orthorhombic RbScGaF7 [#38], -1.2% uniaxial strain along [001]
functional: MACE-MPA-0 (machine-learned potential)
cell volume per atom: 14 Å3/atom

L12 FePd3, at 5 GPa
functional: DFT-PBEsol
cell volume per atom: 14 Å3/atom

monoclinic CaMg5GaSn [#15]
functional: DFT-PBEsol
cell volume per atom: 24 Å3/atom

Cu2Pb2PBi3 [C2]
functional: PET-MAD-S 1.6 (machine-learned potential)
cell volume per atom: 30 Å3/atom

Ga4P3As [I-42m]
functional: DFT (LDA)
cell volume per atom: 21 Å3/atom

tetragonal Ba2NiAs2 [#139]
functional: PET-OMat-S (machine-learned potential)
cell volume per atom: 34 Å3/atom

RhCo3Ag2 [Amm2]
functional: hybrid DFT (HSE06)
cell volume per atom: 15 Å3/atom

orthorhombic Pb4SSeTe2 [#65]
functional: hybrid DFT (HSE06)
cell volume per atom: 31 Å3/atom

rhombohedral Mo4TeS7 [#160]
functional: rev-vdW-DF2
cell volume per atom: 19 Å3/atom

rhombohedral WMoRuCo3 [#160]
functional: PET-OMat-S (machine-learned potential)
cell volume per atom: 13 Å3/atom

Sc4GeSe3 [Pmmm]
functional: DFT (r2SCAN)
cell volume per atom: 21 Å3/atom

cubic MoPtPdCu [#216]
functional: PET-OMat-S (machine-learned potential)
cell volume per atom: 15 Å3/atom

orthorhombic Ba2CdS3 [#62]
functional: DFT (r2SCAN)
cell volume per atom: 29 Å3/atom
observed: volume = 27.77 Å³/atom (diffraction)

monoclinic SiSn [#8], -0.5% biaxial strain in the (001) plane
functional: PET-OMat-S (machine-learned potential)
cell volume per atom: 30 Å3/atom

monoclinic C4H9PO4S [#7], +1% uniaxial strain along [001]
functional: r2SCAN+D3(BJ)
cell volume per atom: 11 Å3/atom

Ba4CoCuSi6 [Fmm2]
functional: DFT-PBEsol
cell volume per atom: 24 Å3/atom